Computed values

alpha-cesium tin iodide by PET-OMAD-S (machine-learned potential) → atomic volume 45.8 A^3/atom; vs lab value: CsSnI3 (Pnma): volume = 43.59 Å³/atom (300 K, diffraction)
ZnMg₂CdTe₄ [Cm, No. 8], In_Mg (site 2 of 2), 12.5% In by HSE06 (remark: doubtful) → total magnetic moment per cell 0.493 μ_B, maximum local spin moment 0.134 μ_B
CdZnMg₅Se₇ [Imm2, No. 44], v_Se (q = 0) (site 2 of 7), 28-atom cell, from the pure elements by PBEsol → E_form 2.63 eV
hcp Zn [P63/mmc], (0001) surface, 12.0 Å film by PBEsol → DOS within ~0.2 eV of EF 0.160 states/eV per atom
YScAlN3 [P1], neutral Y vacancy (site 2 of 2), 24-atom cell, from the pure elements by PBEsol (remark: doubtful: it relaxed to a cell whose proportions differ from the given one's by over 8%) → E_form 8.33 eV
Ni₉PtFe₂ [P3̄m1, No. 164] by PW91 → DOS within ~0.4 eV of EF 1.031 states/eV per atom, spin polarization around the Fermi energy -59.74 %, maximum local spin moment 2.924 μ_B
thortveitite-type cadmium pyroarsenate, N_O (site 2 of 3), 1 in 21 by HSE06@PBE (remark: doubtful) → calculated largest eigenvalue gap in the neighborhood of the Fermi level 2.079 eV
GeSb₂S₂Te₂ [R3m, No. 160] by PBEsol → CBM effective mass 0.19 m_e
AlIn₂N₃(010) [Imm2, No. 44], 5.1 Å film by HSE06@PBE → CBM depth below vacuum 4.24 eV
Al₃InN₃P [Cm, No. 8], v_N (q = 0) (site 2 of 3), 24-atom cell, from the pure elements by PBEsol → E_form 2.88 eV
diniobium carbide(101̄0) [P3̄m1, No. 164], 13.6 Å film by PBEsol → work function φ 3.30 eV
B₃Al₄NAs₆ [Cm, No. 8] by PBEsol → a-axis lattice constant 6.225 Å, lattice parameter b 3.598 Å, c-axis lattice parameter 21.39 Å